Calculated properties

HfF4 [P21/c] by the learned potential PET-MAD, at its own relaxed structure and not DFT's -> V_0 (MLIP-relaxed structure) 11.79 Å^3/atom, formation energy from a machine learning potential at its own optimized geometries -4.080 eV atom⁻¹, energy relative to competing phases from a machine-learning potential at its own optimized geometries -4042 meV atom⁻¹; vs experimental value: HfF4 (C2/c): volume = 11.89 Å³/atom (diffraction); HfF4 (monoclinic, C2/c): formation enthalpy = -461.4 kcal/mol (298 K)
orthorhombic Li2NbO3 [Immm] by r2SCAN meta-GGA -> theoretical E_g 0.00 eV
tetragonal K4MnFe3O8 [P-4] by HSE06 hybrid DFT -> E_form -1.76 eV atom⁻¹
IrOs2O6 [P42/mnm] by r2SCAN meta-GGA -> shear modulus G 104 GPa, elastic modulus (E) 280 GPa
tetragonal GeNbO [P-42_1m] by r2SCAN meta-GGA (remark: the magnetic order is undecided) -> absolute spin polarisation at the Fermi level 27 %, energetic preference for ferromagnetism over the lowest-lying alternative ordering 1 meV per magnetic atom
tetragonal LaTiVO6 [P4mm] by r2SCAN meta-GGA -> density 4.97 g/cm3, ΔE vs. competing phases 155 meV atom⁻¹, cohesive energy 6.51 eV atom⁻¹
orthorhombic LuMoGe [Amm2] by r2SCAN meta-GGA -> E_form -0.40 eV atom⁻¹
CsTiO2 [I-42d], start: HSE06 by G₀W₀@HSE06 -> E_g (G0W0/HSE06) 2.49 eV, minimum spin-conserving direct band gap (HSE06+G0W0) 2.81 eV, CBM exchange splitting (G0W0, HSE06 starting point) 0.00 eV, VBM spin splitting (G0W0, HSE06 starting point) 0.00 eV
rhombohedral Ta6Ni7Sn7(01-12) [R3], no spin by r2SCAN meta-GGA -> γ_surf 1.91 J/m2
Zr2PtSb4 [P-4m2] by r2SCAN+rVV10 -> E_form -0.61 eV atom⁻¹
rhombohedral BeCN2 [R-3m] by r2SCAN meta-GGA -> average volume per atom 8.1 Å^3/atom
α-N [Pa-3], no spin by r2SCAN meta-GGA -> average volume per atom 24.1 Å^3/atom
monoclinic Ag2OF [C2/m] by r2SCAN meta-GGA -> E_form -0.64 eV atom⁻¹
orthorhombic Ni5Zn [Pmmn] by r2SCAN meta-GGA -> density 9.14 g/cm3, ΔE vs. competing phases 44 meV atom⁻¹, cohesive energy 4.16 eV atom⁻¹, D(E_F) 1.04 per eV per atom
orthorhombic FeMoF6(0 0 1) [Pmn2_1] by r2SCAN+U -> γ_surf 0.48 J/m2
hexagonal BaReO3 [P6_3/mmc] by HSE06 hybrid DFT -> theoretical E_g 2.36 eV
Au3HSe2O8 [P-1] by r2SCAN meta-GGA -> bulk modulus B 17 GPa
orthorhombic NdRu2O5 [Pnma] by HSE06 hybrid DFT -> E_form -1.82 eV atom⁻¹
rhombohedral Sr3NiPd8(10-14) [R3m] by DFT (PBEsol) -> γ_surf 1.28 J/m2
hexagonal Co3Ni [P6_3/mmc], double counting: fixed, bands: r2scan, kelvin: 600 by r2SCAN+DMFT at 600 K with a fixed double counting -> magnetic-ion character at the poorer band edge in DMFT, set to 0 if gapless or if a wide band determines the gap 0.00 %, average long-lived magnetic moment of the Co atoms from DMFT 0.76 μB
rhombohedral YbCd7Al4As4S8 [R3m] by r2SCAN+rVV10 -> net magnetic moment μ 0.00 Bohr magnetons per atom
Na2Nb2Sb2O [I4/mmm] by r2SCAN meta-GGA (remark: the magnetic order is undecided) -> maximum local magnetic moment 0.16 μB, net magnetization 0.00 T, absolute spin polarisation at the Fermi level 0.00 %, energetic preference for ferromagnetism over the lowest-lying alternative ordering -1 meV per magnetic atom
rhombohedral LaCu3O6 [R-3m] by r2SCAN meta-GGA -> net magnetic moment μ 0.00 Bohr magnetons per atom
hexagonal BaAuAs(10-12) [P6_3/mmc] by r2SCAN meta-GGA -> γ_surf 0.60 J/m2